{"compound": "hexagonal GaLu₂O₆Sc", "space_group": "P-6m2", "system": "[1-100] axis strained uniaxially by +4.5%", "method": "LDA", "theoretical direct band gap [eV]": 2.840}
{"compound": "FeNiSe2", "space_group": "P-3m1", "method": "PBE+SOC", "DOS within ~0.2 eV of EF [states/eV per atom]": 1.058, "average Fermi velocity [10⁵ m/s]": 2.532}
{"compound": "Ga2PAs", "space_group": "Cm", "method": "PET-OMat-S+D3(BJ) (machine-learned potential)", "volume per atom [Å³/atom]": 21.5}
{"compound": "monoclinic HfO₂", "space_group": "P2₁/c", "system": "(001)-plane biaxial strain: +2%", "method": "PBE", "volume per atom [Å³/atom]": 12.1, "experimental value": "unstrained HfO2 (P21/c): volume 11.53 Å³/atom (diffraction)"}
{"compound": "SnSi4C", "space_group": "P3m1", "system": "+1.6% biaxial strain in the (0001) plane, other dimensions held", "method": "PBEsol", "DOS within ~0.2 eV of EF [states/eV per atom]": 0.237, "ΔE vs. the undeformed cell [meV/atom]": 3.983, "average in-plane stress (σxx + σyy)/2 (tensile > 0) [GPa]": 2.280}
{"compound": "Pb2SeTe", "space_group": "R3m", "method": "PET-OMat-S (machine-learned potential)", "remark": "doubtful: it relaxed to a cell whose proportions differ from the given one's by over 8%", "volume per atom [Å³/atom]": 42.9}
{"compound": "trigonal ordered InP₀.₅Sb₀.₅", "space_group": "P3m1", "method": "PBEsol+D3(BJ)", "DOS within ~0.2 eV of EF [states/eV per atom]": 0.049}
{"compound": "monoclinic O₈TiV₂Zr", "space_group": "Cm", "method": "MACE-MPA-0 (machine-learned potential)", "remark": "without LO-TO splitting", "top zone-centre optical mode [1/cm]": 820}
{"compound": "trigonal F₃Sc", "space_group": "P-3m1", "method": "r²SCAN", "volume per atom [Å³/atom]": 12.0, "experimental value": "F3Sc (Pm-3m): volume 16.15 Å³/atom (300 K, diffraction)"}
{"compound": "MgCdZnO3", "space_group": "P21", "system": "+3% biaxial strain in the (001) plane", "method": "MACE-MPA-0+D3(BJ) (machine-learned potential)", "volume per atom [Å³/atom]": 13.3}
{"compound": "monoclinic GeNiPtSi", "space_group": "Pm", "method": "r2SCAN+rVV10", "remark": "doubtful: it includes the strain energy of another functional's geometry", "ΔHf [eV atom⁻¹]": -0.50}
{"compound": "hexagonal NiSe", "space_group": "P6₃/mmc", "system": "(0001)-plane biaxial strain: +2%", "method": "PBEsol", "DOS within ~0.2 eV of EF [states/eV per atom]": 0.691, "ΔE vs. the undeformed cell [meV/atom]": 7.620, "average in-plane stress (σxx + σyy)/2 (tensile > 0) [GPa]": 4.127}
{"compound": "rhombohedral ordered NiGe₀.₂₅Si₀.₇₅", "space_group": "R3", "system": "(10-10)-plane biaxial strain: +1.5%", "method": "LDA", "DOS within ~0.2 eV of EF [states/eV per atom]": 0.372}
{"compound": "rhombohedral AlAsAuI", "space_group": "R3m", "system": "(0001)-plane biaxial strain: -0.8%", "method": "HSE06@PBE", "theoretical band gap Eg [eV]": 1.67}
{"compound": "monoclinic AlAs₂In₃P₂", "space_group": "Cm", "method": "GW (G0W0@PBE)", "theoretical band gap Eg [eV]": 1.26}
{"compound": "zinc-blende Si₀.₅Ge₀.₅", "system": "(110)-plane biaxial strain: +1.2%", "method": "GW (G0W0@PBE)", "theoretical band gap Eg [eV]": 0.95, "experimental value": "Si0.5Ge0.5 (alloy, amorphous): optical gap 1.45 eV (film, hydrogenated a-Si,Ge:H, about 50 at.% Ge, glow discharge, Tauc plot)"}
{"compound": "monoclinic NbS₂Se₂Sn", "space_group": "P2/m", "system": "(100)-plane biaxial strain: -2.4%", "method": "r²SCAN", "DOS within ~0.2 eV of EF [states/eV per atom]": 0.384}
{"compound": "Hf3TiC4", "space_group": "Pmmm", "system": "+1% biaxial strain in the (001) plane", "method": "PBEsol", "unit cell dimension a [Å]": 3.242, "cell length b [Å]": 4.587, "c-axis length [Å]": 6.381, "calculated density [g/cm3]": 11.05, "⟨dNN⟩ [Å]": 2.259, "shortest center-to-vertex distance in the C coordination polyhedron [Å]": 2.237}
{"compound": "InGaO3", "space_group": "Cm", "method": "r²SCAN", "me* [m_e]": 0.21}
{"compound": "tetragonal Fe₂NiPt", "space_group": "I4/mmm", "method": "EAM (force field)", "lowest zone-centre optic mode frequency (negative when imaginary) [1/cm]": 137.8}
{"compound": "YBiV2O8", "space_group": "I-4m2", "method": "CHGNet 0.3.0 (machine-learned potential)", "volume per atom [Å³/atom]": 14.4}
{"compound": "orthorhombic CdSSeZn", "space_group": "Pmm2", "system": "at 0.5 GPa", "method": "HSE06@PBE", "theoretical band gap Eg [eV]": 1.96, "experimental value": "Cd0.5Zn0.5S0.5Se0.5 (wurtzite, P63mc): band gap 2.45 eV (film, 300 K, optical transmission)"}
{"compound": "SrAuAs", "space_group": "P63/mmc", "system": "+1.5% biaxial strain in the (10-10) plane", "method": "PET-OMat-S (machine-learned potential)", "volume per atom [Å³/atom]": 26.0}
{"compound": "orthorhombic O₉TeW₂", "space_group": "Cmmm", "system": "under +4.5% shear between [001] and [010]", "method": "PBE", "⟨dNN⟩ [Å]": 1.917, "shortest center-to-vertex distance in the W coordination polyhedron [Å]": 1.915, "distance from W to its farthest first-shell neighbor [Å]": 1.920}